GGA-PBE gives δ-tantalum nitride a mean Fermi velocity of 10.30 10⁵ m/s.

rev-vdW-DF2 gives Ge2Sc2Te5 [P-3m1, No. 164] a hole mass (harmonic mean over directions) of 0.707 m_e.

MACE-MPA-0 (machine-learned potential) predicts that BaCaO6Ti2 [P4/mmm, No. 123] (ε_[100] = +0.75%, uniaxial) has a volume of 12 Å³ per atom.

HSE predicts that ordered Ge0.25Si0.75 [P3m1, No. 156] (under 8 GPa) has a calculated band gap of 0.8 eV.

MACE-MPA-0+D3(BJ) (machine-learned potential) predicts that zinc metasilicate [R3m, No. 160] has a volume of 10 Å³ per atom. As measured, ZnSiO3 (C2/c) has a volume of 11.05 Å³/atom (diffraction).

GGA-PBE gives B2 ZnY [Pm-3m] a density of 5.593 g/cm³, a mean distance to the nearest neighbour of 3.099 Å, a lattice constant a of 3.578 Å and a mean distance from the Zn site to its 8 nearest neighbours of 3.099 Å. As measured, it has a = 3.577 Å (CsCl type, 298 K).

LDA predicts that AlLa2LuO6 [C2/m, No. 12] has a hole mass (harmonic mean over directions) of 1.329 m_e.

SevenNet-0 (machine-learned potential) predicts that Cu3NiPt2 [Cm, No. 8] ((001) in-plane biaxial strain of -1%) has a volume of 13 Å³ per atom.

WC gives MoCo2 [Fd-3m] a density of states within about 0.2 eV of the Fermi level of 1.708 states/eV per atom, a spin polarisation near the Fermi level of -15.25 % and a largest spin moment on one atom of 0.468 μB.

GGA-PBEsol predicts that Al3Ga2InN6 [P3m1, No. 156] ((11-20) in-plane biaxial strain of -1.6%) has a strain normal to the (11-20) plane of 1.202 %.

GGA-PBEsol predicts that MnFeNi2 [Pmmm] has a magnetic moment of 1.9 μB per atom.

GGA-PBEsol predicts that ScZnGaO4 [R3m] (on the lattice of ScZnInO4) has a hole mass (harmonic mean over directions) of 0.661 m_e.

PET-OMat-S (machine-learned potential) predicts that Fe3Co4Ni2Sn3 [P-3m1] has an elastic constant C44 of 23.04 GPa, a Poisson's ratio (Hill average) of 0.424, a longitudinal speed of sound in a polycrystal of 4.467 km/s, a transverse speed of sound in a polycrystal of 1.622 km/s and an elastic Debye temperature of 230.5 K.

PET-OMat-S (machine-learned potential) predicts that Cu3Se2Te [P3m1, No. 156] ((0001) in-plane biaxial strain of +1%) has an energy relative to the unstrained cell of 1.508 meV/atom and a mean in-plane stress, positive in tension of 1.127 GPa.

PET-OMat-S (machine-learned potential) gives Sn3Ti5 [P63/mcm, No. 193] ((0001) in-plane biaxial strain of -2.4%) an energy relative to the unstrained cell of 19.16 meV/atom and a mean in-plane stress, positive in tension of -6.966 GPa.

GGA-PBEsol predicts that NbMo [Cmm2] has a density of states within about 0.2 eV of the Fermi level of 0.631 states/eV per atom.

PBE+D3 predicts that tin dioxide [I-42d, No. 122] has a calculated band gap of 2.4 eV. In the lab, SnO2 (rutile, P42/mnm) shows a band gap of 3.5 eV.

r²SCAN predicts that MnO9Sr2V2 [P21, No. 4] has a largest spin moment on one atom of 1.760 μB.

rigid-ion Morse (force field) gives BaCaZr2O6 [P4/mmm] (started as P4/mmm (form 2)) an energy relative to the P4/mmm (form 1) structure of -1.36 meV/atom.

MACE-MPA-0 (machine-learned potential) gives Hg3S2Se2Zn [P3m1, No. 156] a formation energy of -0.3 eV per atom.

r²SCAN predicts that Cd6SSe5 [R3, No. 146] has a volume of 28 Å³ per atom.

GGA-PBE predicts that zinc-blende aluminum nitride (under 3 GPa) has a mean electronic relative permittivity of 4.595. Experiment gives AlN (zinc blende, F-43m) at ambient pressure an electronic permittivity of 4.2.

r²SCAN predicts that rock-salt VN [Fm-3m] has a density of states within about 0.2 eV of the Fermi level of 0.842 states/eV per atom and a mean Fermi velocity of 4.417 10⁵ m/s.

LDA gives ordered Mg0.5Zn0.5 [Pm-3m, No. 221] (remark: without LO-TO splitting) a highest zone-center phonon of 241 cm⁻¹.

r²SCAN predicts that NiW2 [Fm-3m, No. 225] has a density of states within about 0.2 eV of the Fermi level of 1.200 states/eV per atom and a mean Fermi velocity of 3.992 10⁵ m/s.

r²SCAN predicts that La3NbO7 [Cmcm, No. 63] has a volume of 15 Å³ per atom. Experimentally, it has a volume of 15.01 Å³/atom (diffraction).

HSEsol gives 1T-platinum diselenide (in the PtS2 lattice) a calculated band gap of 0.0 eV. In experiments on PtSe2 (1T, P-3m1), the band gap is 0.62 eV (film, bilayer, scanning tunneling spectroscopy).

GGA-PBEsol predicts that ordered Ba0.5Sr0.5O [R-3m, No. 166] has a lowest optical phonon at the zone centre (negative if imaginary) of 82.75 cm⁻¹.

rVV10 gives lead(II) oxide [P4/nmm, No. 129] a volume of 21 Å³ per atom. In experiments on PbO (P4/nmm), the volume is 19.83 Å³/atom (295 K, diffraction).

GGA-PBEsol gives NbAlN2 [P-6] a volume of 11 Å³ per atom.

GGA-PBEsol predicts that H4Na2Pt [I4/mmm, No. 139] has a lattice constant a of 5.189 Å, a lattice constant c of 6.646 Å, a density of 4.548 g/cm³, a mean distance to the nearest neighbour of 1.887 Å, a shortest distance from Pt to its first shell of neighbours of 1.650 Å and a longest distance from Pt to its first shell of neighbours of 1.650 Å. As measured, it has a = 5.274, c = 6.788 Å (powder diffraction).

GGA-PBE gives VMn2Sn [Fm-3m] a magnetic moment of 0.2 μB per atom.